Computed values

## BaZrNi2Sb2 (space group R3m)
SevenNet-0 (machine-learned potential) results
lowest Γ-point phonon frequency excluding acoustic modes (imaginary reported as negative): 55.52 cm-1

## Pt8Ni (space group I4/mmm, no. 139)
PBEsol results
heat of formation: -0.02 eV per atom

## Cs4RbAuO2Se (space group P4/mmm)
HSE06 results
remark: doubtful
me*: 0.59 m_0

## TiNi3 (space group P6_3/mmc, no. 194)
r2SCAN results
heat of formation: -0.46 eV per atom
observed: TiNi3 (DO24, P63/mmc): formation enthalpy -140 kJ/mol

## MgZn2Se3 (space group P-3m1, no. 164)
r2SCAN results
DOS within ~0.4 eV of EF: 0.192 states/eV per atom

## MgCdZn2S4 (space group R3m, no. 160), +0.75% biaxial strain in the (0001) plane
r2SCAN results
hole effective mass mh* harmonically averaged over directions: 0.579 m_0
E(ε) − E(0): 0.799 meV per atom
average in-plane normal stress (+ tensile, − compressive): 0.892 GPa

## V2Cu3 (space group I4/mmm, no. 139)
PBEsol results
average volume per atom: 11.9 Å^3/atom

## SrPbSSe (space group R3m, no. 160)
SCAN+rVV10 results
average volume per atom: 28.4 Å^3/atom

## CO2 (space group Pbcn)
r2SCAN+rVV10 results
heat of formation: -1.39 eV per atom

## Ga4SnSb2Te (space group Fmm2)
r2SCAN+D3(BJ) results
average volume per atom: 28.9 Å^3/atom

## NbRhAuZn (space group I-4m2, no. 119)
LDA results
DOS within ~0.2 eV of EF: 0.866 states/eV per atom
average Fermi velocity: 2.533 10⁵ m/s

## Hf2GaC (space group R3m), at 6 GPa
WC results
remark: doubtful: the average over energy may be far from the value at the Fermi level itself, and can even change the other way
DOS within ~0.2 eV of EF: 0.280 states/eV per atom

## YSc2BN4 (space group Pmmm)
PBEsol results
remark: without LO-TO splitting
maximum zone-center phonon frequency (no LO-TO splitting): 726 cm-1

## YTaO4 (space group Cmc21)
PBEsol results
heat of formation: -3.29 eV per atom
observed: YTaO4 (M' monoclinic, P2/c): formation enthalpy -2067 kJ/mol (powder, 298 K, oxide melt solution calorimetry with literature oxide enthalpies)

## Li2PtBr6 (space group Fm-3m)
LDA results
heat of formation: -0.97 eV per atom

## Rh3Ru5 (space group P2/m), at 6 GPa
r2SCAN results
lattice parameter a: 4.627 Å
lattice parameter b: 2.660 Å
c-axis length: 8.843 Å
crystallographic density Dx: 12.61 g/cc
mean NN distance: 2.655 Å
shortest Ru nearest-neighbour distance: 2.647 Å

## Nb4GaC3 (space group P63/mmc)
PBEsol results
heat of formation: -0.67 eV per atom

## CuCrO2 (cuprous chromite) (space group P6_3/mmc, no. 194), -1.5% biaxial strain in the (0001) plane
HSE06 results
largest atomic spin magnetic moment: 2.879 Bohr magnetons
observed: unstrained CuCrO2 (R-3m): ordered moment 2.8 μB (single crystal, for Cr, 5 K, neutron diffraction)

## W3Mo3Ni2 (space group P4mm, no. 99)
MS-PBEl results
DOS within ~0.2 eV of EF: 0.797 states/eV per atom

## CoMo11 (space group Immm, no. 71)
EAM (force field) results
lowest Γ-point phonon frequency excluding acoustic modes (imaginary reported as negative): 130.6 cm-1

## Cd2Ga2Sn3 (space group P-1, no. 2)
HSE06 results
heat of formation: 0.13 eV per atom

## Sc4PtNi2Ga (space group R-3m, no. 166)
PET-OMat-S (machine-learned potential) results
lowest Γ-point phonon frequency excluding acoustic modes (imaginary reported as negative): 50.28 cm-1

## rutile-type nickel difluoride
WC results
largest atomic spin magnetic moment: 1.587 Bohr magnetons
observed: ordered moment 1.99 μB (rutile, powder, for Ni, neutron diffraction)

## Ba2ScBiZr2O9 (space group Cmmm, no. 65)
PBEsol results
average volume per atom: 14.2 Å^3/atom